First-principles data

At the r2SCAN meta-GGA level, Nb3CrN4 in Imm2 (at 6 GPa) shows a volume of 10.0 Å³/atom.
At the PW91 level, LiInO in P4/mmm (at 2.5 GPa) shows a volume of 13.4 Å³/atom.
At the DFT (PBE) level, hexagonal AlNiSm3S7 in P63, No. 173 shows a volume of 21.2 Å³/atom.
According to MACE-MPA-0 (machine-learned potential), Pb$_2$GeSe$_3$ in P$\bar{3}$m1 has a volume of 27.5 Å³/atom.
According to PET-MAD-S 1.6 (machine-learned potential), ordered Hf$_{0.25}$Zr$_{0.5}$Ti$_{0.25}$O$_2$ in P$\bar{4}$m2 (at 16 GPa) has a volume of 10.1 Å³/atom.
At the PBE+D3(BJ) level, Sb$_2$AlP$_2$As in Cm shows a volume of 26.7 Å³/atom.
According to DFT (PBE), Al$_2$ZnO$_4$ spinel in Fd$\bar{3}$m (+3% biaxial strain in the (001) plane) has a volume of 10.0 Å³/atom. In the lab, unstrained Al2ZnO4 (Fd-3m) shows a volume of 9.44 Å³/atom (diffraction).
According to DFT-LDA, Pd$_2$SrAs$_2$ in I4/mmm (at 8 GPa) has a volume of 17.7 Å³/atom.
At the DFT-LDA level, ordered PtPdGe$_{0.5}$Si$_{1.5}$ in Pm (-1.5% biaxial strain in the (001) plane) shows a volume of 14.6 Å³/atom.
According to GFN1-xTB (tight binding), ordered Sn$_{0.1}$Si$_{0.4}$Ge$_{0.5}$ in Cm (-1.5% uniaxial strain along [010]) has a volume of 23.7 Å³/atom.
According to PBE+D3(BJ), CsBrF$_6$ in R$\bar{3}$ (-2.25% uniaxial strain along [0001]) has a volume of 18.2 Å³/atom. Measurements on unstrained CsBrF6 (R-3) find a volume of 17.48 Å³/atom (diffraction).
At the CHGNet 0.3.0 (machine-learned potential) level, ordered RbTa$_{0.5}$Nb$_{0.5}$O$_3$ in Pmm2 shows a volume of 14.0 Å³/atom.
At the SevenNet-l3i5 (machine-learned potential) level, GaSc$_2$N$_3$ in P$\bar{3}$m1 (at 3 GPa) shows a volume of 10.8 Å³/atom.
According to MACE-MPA-0 (machine-learned potential), VTaO$_5$ in Pm (at 6 GPa) has a volume of 12.5 Å³/atom. Experimentally, VTaO5 (Pnma) at ambient pressure has a volume of 16.19 Å³/atom (diffraction).
According to GFN1-xTB (tight binding), ordered Sn$_{0.125}$Si$_{0.375}$Ge$_{0.5}$ in Pm has a volume of 24.2 Å³/atom.
At the vdW-DF2 level, ordered Mg$_{0.5}$Zn$_{0.5}$S$_{0.5}$Se$_{0.5}$ in P3m1 shows a volume of 25.1 Å³/atom.